DFT results

## La<sub>2</sub>PbSnO<sub>6</sub> (space group #148)
GGA-PBEsol results
remark: without LO-TO splitting
highest phonon wavenumber at q = 0 (without LO–TO splitting): 589 cm^-1

## β-tellurium trioxide, applied [0001]–[11-20] shear of +1.12%
MACE-MPA-0+D3(BJ) (machine-learned potential) results
remark: without LO-TO splitting
highest phonon wavenumber at q = 0 (without LO–TO splitting): 771 cm^-1

## TaCo<sub>2</sub> (space group #227)
PET-OMat-S (machine-learned potential) results
remark: without LO-TO splitting
highest phonon wavenumber at q = 0 (without LO–TO splitting): 357 cm^-1

## PbSn (space group #166)
MACE-MPA-0 (machine-learned potential) results
remark: without LO-TO splitting
highest phonon wavenumber at q = 0 (without LO–TO splitting): 77 cm^-1

## CsICl2 (space group R-3m), +1.5% shear strain between [0001] and [1-100]
MACE-MPA-0 (machine-learned potential) results
remark: without LO-TO splitting
highest phonon wavenumber at q = 0 (without LO–TO splitting): 258 cm^-1

## ZnBi<sub>2</sub>SnO<sub>6</sub> (space group #146)
MACE-MPA-0 (machine-learned potential) results
remark: without LO-TO splitting
highest phonon wavenumber at q = 0 (without LO–TO splitting): 566 cm^-1

## BeCd<sub>4</sub>Zn<sub>3</sub>Te<sub>8</sub> (space group #6)
PET-MAD-S 1.6 (machine-learned potential) results
remark: without LO-TO splitting
highest phonon wavenumber at q = 0 (without LO–TO splitting): 416 cm^-1

## Fe<sub>5</sub>Ni (space group #187)
PET-OMat-S (machine-learned potential) results
remark: without LO-TO splitting
highest phonon wavenumber at q = 0 (without LO–TO splitting): 288 cm^-1

## Fe<sub>2</sub>CoNi<sub>5</sub> (space group #47)
EAM (force field) results
remark: without LO-TO splitting
highest phonon wavenumber at q = 0 (without LO–TO splitting): 311 cm^-1

## cubic double perovskite BYNO
GGA-PBEsol results
remark: without LO-TO splitting
highest phonon wavenumber at q = 0 (without LO–TO splitting): 799 cm^-1
measured: highest zone-centre phonon = 806 cm⁻¹ (powder, Raman)

## rock-salt scandium nitride, biaxial ε<sub>∥</sub> = +0.8%, (001) plane
PET-MAD-S 1.6 (machine-learned potential) results
remark: without LO-TO splitting
highest phonon wavenumber at q = 0 (without LO–TO splitting): 378 cm^-1
measured: ScN (Fm-3m): highest zone-centre phonon = 340.7 cm⁻¹ (film, spectroscopic ellipsometry)

## WTa<sub>2</sub> (space group #69)
SevenNet-0 (machine-learned potential) results
remark: without LO-TO splitting
highest phonon wavenumber at q = 0 (without LO–TO splitting): 133 cm^-1

## AgAl<sub>7</sub> (space group #187)
PET-OMat-S (machine-learned potential) results
remark: without LO-TO splitting
highest phonon wavenumber at q = 0 (without LO–TO splitting): 304 cm^-1

## monoclinic RuHfCa₂O₆ (space group C2/m)
MACE-MPA-0 (machine-learned potential) results
remark: without LO-TO splitting
highest phonon wavenumber at q = 0 (without LO–TO splitting): 745 cm^-1

## B20 ruthenium monosilicide
r2SCAN meta-GGA results
remark: without LO-TO splitting
highest phonon wavenumber at q = 0 (without LO–TO splitting): 447 cm^-1

## CdPbP2 (space group R3m)
PET-MAD-S 1.6 (machine-learned potential) results
remark: without LO-TO splitting
highest phonon wavenumber at q = 0 (without LO–TO splitting): 287 cm^-1